DFT results

In the lab, Nb2AlC (P63/mmc) at ambient pressure shows a = 3.103, c = 13.83 Å and a density of 6.34 g/cm³ (polycrystal). When Nb2AlC MAX phase (P63/mmc) (at 3 GPa) is calculated with GGA-PBE, the cell parameter a is 3.100 Å, the unit-cell parameter c is 13.87 Å, the calculated density is 6.471 g/cm3, the average nearest-neighbor distance is 2.348 Å, the shortest bond length from C to its first coordination sphere is 2.179 Å and the longest center-to-vertex distance in the C coordination polyhedron is 2.179 Å.

In the lab, unstrained LaCrGe3 (P63/mmc) shows a volume of 19.20 Å³/atom (295 K, diffraction). When LaCrGe3 (P63/mmc) (-1.5% biaxial strain in the (11-20) plane) is calculated with PET-OMat-S (machine-learned potential), the volume is 18.9 Å^3/atom.

We ran GFN1-xTB (tight binding) on monoclinic AlB<sub>3</sub>N<sub>2</sub>P<sub>2</sub> (Cm) and found that its volume is 10.5 Å^3/atom.

When rhombohedral Li<sub>2</sub>TaNbO<sub>6</sub> (R-3) (+2% biaxial strain in the (0001) plane) is calculated with GGA-PBE, the calculated bandgap energy is 2.75 eV.